First-principles data

When orthorhombic AuLiSe (space group Cmcm, no. 63) is calculated with r²SCAN, of the electrons alone, at long wavelengths, the linear birefringence is 0.771 and the refraction index is 2.542.
We ran r²SCAN, of the electrons alone, at long wavelengths on rhombohedral LiSbTe$_{2}$ (space group R$\bar{3}$m, no. 166) and found that its linear birefringence is 1.028 and its refraction index is 4.150.
When monoclinic lithium metavanadate (space group C2/m, no. 12) is calculated with r²SCAN, of the electrons alone, at long wavelengths, the linear birefringence is 0.450 and the refraction index is 2.072.
When cubic boron nitride (space group F$\bar{4}$3m, no. 216) is calculated with r²SCAN, of the electrons alone, the linear birefringence is 0.000 and the refraction index is 2.109. Experimentally, BN (F-43m) has a refractive index of 2.11 (cubic, at 500 nm, 298 K). Experimentally, BN (hexagonal layered (hBN), P63/mmc) has a size of the birefringence of 0.9 (single crystal, at 250 nm, optically negative, imaging spectroscopic ellipsometry).
We ran r²SCAN, of the electrons alone, at long wavelengths on tetragonal Ba$_{2}$GeSb$_{4}$S$_{10}$ (space group P4$_{2}$/mbc, no. 135) and found that its linear birefringence is 0.076 and its refraction index is 2.636.
When rhombohedral lithium hexafluorophosphate (space group R$\bar{3}$, no. 148) is calculated with r²SCAN, of the electrons alone, at long wavelengths, the linear birefringence is 0.000 and the refraction index is 1.387.
When Tl2O (space group R-3m) is calculated with r²SCAN, of the electrons alone, at long wavelengths, the linear birefringence is 0.284 and the refraction index is 3.442.
When orthorhombic ScTeCl (space group Cmcm, no. 63) is calculated with r²SCAN, of the electrons alone, at long wavelengths, the linear birefringence is 1.009 and the refraction index is 2.690.
We ran HSE06, of the electrons alone, at long wavelengths on monoclinic barium diazide (space group C2/m, no. 12) and found that its linear birefringence is 0.462 and its refraction index is 1.622.
When LiScSe2 (space group I41/amd) is calculated with r²SCAN, of the electrons alone, at long wavelengths, the linear birefringence is 0.077 and the refraction index is 2.798.
We ran r²SCAN, of the electrons alone, at long wavelengths on monoclinic Cd$_{3}$HgSe$_{4}$ (space group C2/m, no. 12) and found that its linear birefringence is 0.672 and its refraction index is 2.791.
We ran r²SCAN, of the electrons alone, at long wavelengths on HgGaAlSe4 (space group I-4) and found that its linear birefringence is 0.048 and its refraction index is 2.675.
We ran r²SCAN, of the electrons alone, at long wavelengths on K2PdBr6 (space group I4/m) and found that its linear birefringence is 0.192 and its refraction index is 2.345.
We ran HSE06, of the electrons alone, at long wavelengths on Rb2(Cl3)(ClO4) (space group I-42m) and found that its linear birefringence is 0.323 and its refraction index is 1.524.
We ran r²SCAN, of the electrons alone, at long wavelengths on trigonal Ge$_{2}$Sb$_{2}$Se$_{3}$S$_{2}$ (space group P$\bar{3}$m1, no. 164) and found that its linear birefringence is 1.582 and its refraction index is 4.958.
When PbGa2SiS6 (space group P1) is calculated with r²SCAN, of the electrons alone, at long wavelengths, the linear birefringence is 0.118 and the refraction index is 2.457.
We ran HSE06, of the electrons alone, at long wavelengths on orthorhombic tantalum dioxide fluoride (space group Pmma, no. 51) and found that its linear birefringence is 0.332 and its refraction index is 1.885.
When RbLiBeF4 (space group P63) is calculated with r²SCAN, of the electrons alone, at long wavelengths, the linear birefringence is 0.005 and the refraction index is 1.362.
When tetragonal yttrium oxide bromide (space group P4/nmm, no. 129) is calculated with r²SCAN, of the electrons alone, at long wavelengths, the linear birefringence is 0.149 and the refraction index is 1.971.
We ran r²SCAN, of the electrons alone, at long wavelengths on Ruddlesden-Popper Cd$_{2}$Rb$_{3}$Cl$_{7}$ and found that its linear birefringence is 0.017 and its refraction index is 1.680.
We ran r²SCAN, of the electrons alone on monoclinic lead diiodide (space group C2/m, no. 12) and found that its linear birefringence is 0.203 and its refraction index is 2.550. Experiment gives PbI2 (P-3m1) a refractive index of 2.7.
We ran r²SCAN, of the electrons alone, at long wavelengths on orthorhombic zirconium(IV) chloride (space group Cmmm, no. 65) and found that its linear birefringence is 0.232 and its refraction index is 1.852.
When tetragonal BaBr$_{2}$Cl$_{4}$ (space group I422, no. 97) is calculated with r²SCAN, of the electrons alone, at long wavelengths, the linear birefringence is 0.660.
When CuIn3I4 (space group I-43m) is calculated with r²SCAN, of the electrons alone, the linear birefringence is 0.000 and the refraction index is 2.772.
When monoclinic Ta$_{2}$O$_{3}$BrCl$_{3}$ (space group C2/m, no. 12) is calculated with r²SCAN, of the electrons alone, the linear birefringence is 0.205 and the refraction index is 1.955.
When rhombohedral ZrTaO$_{6}$B (space group R3, no. 146) is calculated with r²SCAN, of the electrons alone, at long wavelengths, the linear birefringence is 0.079 and the refraction index is 2.065.
When orthorhombic Te$_{2}$SO$_{7}$ (space group Pmn2$_{1}$, no. 31) is calculated with r²SCAN, of the electrons alone, at long wavelengths, the linear birefringence is 0.028 and the refraction index is 1.950.
When hexagonal KCl$_{2}$F (space group P$\bar{6}$m2, no. 187) is calculated with HSE06, of the electrons alone, at long wavelengths, the linear birefringence is 0.459 and the refraction index is 1.502.
When rhombohedral ScNaS$_{2}$ (space group R$\bar{3}$m, no. 166) is calculated with r²SCAN, of the electrons alone, at long wavelengths, the linear birefringence is 0.402 and the refraction index is 2.346.
We ran r²SCAN, of the electrons alone, at long wavelengths on rhombohedral PbGeSe$_{2}$ (space group R3m, no. 160) and found that its linear birefringence is 0.100 and its refraction index is 4.796.
We ran r²SCAN, of the electrons alone on monoclinic RhPS$_{4}$ (space group C2/m, no. 12) and found that its linear birefringence is 1.068 and its refraction index is 2.963.
When orthorhombic MgKBr$_{2}$Cl (space group Cmcm, no. 63) is calculated with r²SCAN, of the electrons alone, the linear birefringence is 0.023 and the refraction index is 1.726.